First-principles data

DFT-r2SCAN run on tetragonal AuGa4Ge3Sr2 (P-4m2), neutral Sr_i, 40-atom simulation cell finished: DOS near EF (about ±0.4 eV) = 0.291 states/eV per atom
DFT-r2SCAN run on Ni6Ga8Al (R-3), Zn substituting for Ga (6-fold site), 1 in 16 finished: DOS near EF (about ±0.4 eV) = 0.277 states/eV per atom
DFT-r2SCAN run on orthorhombic ordered Sn0.375Ge0.375Si0.25 (Pmm2) finished: calculated HOMO-LUMO gap = 0.000 eV
DFT-r2SCAN run on cubic BHfRh3 (Pm-3m), Sc_Hf, 1/7 substitution finished: substitution energy = -0.26 eV
rVV10 run on rhombohedral Sn2Te3 (R-3m), Br_Te (3-fold site), 1/21 substitution finished: DOS near EF (about ±0.4 eV) = 0.574 states/eV per atom
DFT-r2SCAN run on W5Mo7 (C2/m) finished: DOS near EF (about ±0.4 eV) = 0.525 states/eV per atom
DFT-r2SCAN run on tetragonal Co8Mo (I4/mmm) (remark: doubtful) finished: bulk elastic modulus = 197 GPa
DFT (LDA) run on MnAl6 (Cmcm) finished: DOS near EF (about ±0.4 eV) = 0.332 states/eV per atom
HSE03 run on La4AgZn3 (P4/mmm), Sc substituting for La (next to 4 Ag, 6 La and 4 Zn), 1 in 16 finished: DOS near EF (about ±0.4 eV) = 0.852 states/eV per atom
r2SCAN+D4 run on Bi2S2Se, Br_Se in a sheet, 1/7 substitution finished: work function = 4.69 eV
DFT-r2SCAN run on monoclinic CdPb4S2Te3 (Cm) finished: calculated electronic band gap = 0.75 eV
DFT-HSE06 run on BaRuZnP, (100) film, about 8 Å thick (on the ordered crystal's own axes), with Os for the outermost Ru finished: calculated electronic band gap = 0.00 eV
DFT-HSE06 run on tetragonal CdN2Si (I-42d), Sb_Si, 1/8 substitution (remark: doubtful: it includes the strain energy of another functional's geometry) finished: substitution energy = 6.04 eV
MACE-MPA-0 (machine-learned potential) run on hexagonal yttrium arsenate (P6_222) finished: V/N = 23.6 A^3/atom; vs lab value: YAsO4 (I41/amd): volume = 12.40 Å³/atom (diffraction)
PET-OMAD-S (machine-learned potential) run on hexagonal PdS2V (P-6m2), (11-20) face, 4.6-Å-thick slab finished: surface formation energy = 1.23 J m-2
HSE06+D3(BJ) run on rhombohedral niobium disulfide (R3m), 2D sheet, 2-layer stack finished: calculated electronic band gap = 0.00 eV; vs lab value: bulk NbS2 (phase not stated): band gap = 0 eV (a metal, no gap)